Computed values

At the DFT-HSE06 level, AgZnPS2O2 (C2) shows a CBM effective mass of 0.33 m0. At the DFT-PBEsol level, CaCoNi2Ga4 (R-3m) shows a lowest optical-branch frequency at the BZ center (negative for an imaginary mode) of 87.77 cm⁻¹. According to HLE17, SrPd2Si2 (P4/nmm) (under +3.38% shear between [001] and [110]) has a DOS within ~0.2 eV of EF of 0.454 states/eV per atom. At the DFT-r2SCAN level, MgLa2FeO6 (R-3) shows a maximum site-projected spin moment of 1.811 Bohr magnetons. In experiments on Ag2SiO3 (P212121), the volume is 13.35 Å³/atom (diffraction). At the SevenNet-l3i5 (machine-learned potential) level, silver metasilicate (P2_12_12_1) shows a V/N of 14.1 A^3/atom. In experiments on unstrained Ag2GeS3 (Cmc21), the smallest direct gap is 2.13 eV (powder, UV-vis diffuse reflectance). According to DFT-HSE06, Ag2GeS3 (Cmc2_1) (uniaxial ε_[010] = -3.6%, ε⊥ = 0) has a calculated Eg^dir of 1.935 eV, an energy difference ΔE with respect to the unstrained lattice of 7.910 meV/atom and a σ_uniaxial (tensile > 0) of -3.069 GPa. According to PET-OMat-S (machine-learned potential), TiRh2Al (P4/mmm) has a formation energy of -0.93 eV/atom. According to PET-OMAD-S (machine-learned potential), Cs2YBiS4 (P2/m) has a lowest optical-branch frequency at the BZ center (negative for an imaginary mode) of 43.30 cm⁻¹. According to DFT-HSE06, Zr3Bi2Sn (Cmcm) has a calculated VBM–CBM gap of 0.00 eV. At the PET-MAD-S 1.6 (machine-learned potential) level, Hg4SSe2Te (P4mm) shows a formation energy of -0.07 eV/atom. According to DFT-PBEsol, MgY2 (I4/mmm) ((100) plane strained biaxially by +0.75%) has a V/N of 28.3 A^3/atom. At the PET-OMat-S (machine-learned potential) level, HfNiGe (P-62m) shows a Debye temperature from elastic constants of 313.3 K. According to PBEsol0, LiYTi2O6 (R3) (uniaxial ε_[11-20] = +1%, ε⊥ = 0) has a calculated Eg^dir of 5.554 eV. At the DFT-r2SCAN level, Ti3NbCu3 (R3m) shows a V/N of 15.2 A^3/atom. At the revTPSS level, MgCoIrSn (F-43m) ((110) plane strained biaxially by +1.5%) shows a magnetic moment of 0.14 μB per atom. According to rev-vdW-DF2, α-SnSe (Pnma) (+3.6% shear strain between [100] and [010]) has a CBM effective mass of 0.14 m0. According to DFT-HSE06, Mg3Mn3Se2Te4 (P3m1) has a V/N of 30.8 A^3/atom. According to DFT-PBEsol, UCu2P2 (P-3m1) (+0.75% biaxial strain in the (10-10) plane) has a V/N of 16.3 A^3/atom. Measurements on unstrained CdSiAs2 (chalcopyrite, I-42d) find a band gap of 1.55 eV (298 K, direct). According to vdW-DF2, chalcopyrite CdSiAs2 (I-42d) (-2.25% biaxial strain in the (100) plane) has a calculated VBM–CBM gap of 0.54 eV. According to DFT-r2SCAN, Ni5Ag3 (Fmmm) (-2.4% [100] uniaxial strain) has a cell parameter a of 5.201 angstrom, a b of 7.470 angstrom, a unit-cell parameter c of 10.70 angstrom, a D_calc of 9.859 g/cm3, an average nearest-neighbor distance of 2.534 angstrom and a shortest Ni nearest-neighbour distance of 2.472 angstrom. In experiments on unstrained Ni3Fe (Pm-3m), the volume is 11.14 Å³/atom (diffraction). According to SevenNet-0 (machine-learned potential), Ni3Fe (Pmmn) ((001) plane strained biaxially by -2%) has a V/N of 10.7 A^3/atom. According to DFT-r2SCAN, In3AlN2As2 (P3m1) has a V/N of 20.0 A^3/atom. At the GW (G0W0 from PBEsol) level, potassium tetrathioarsenate (I-42m) shows a calculated Eg^dir of 4.430 eV. At the SevenNet-0 (machine-learned potential) level, CaLaNi4As4 (P4/mmm) shows a lowest optical-branch frequency at the BZ center (negative for an imaginary mode) of -38.86 cm⁻¹.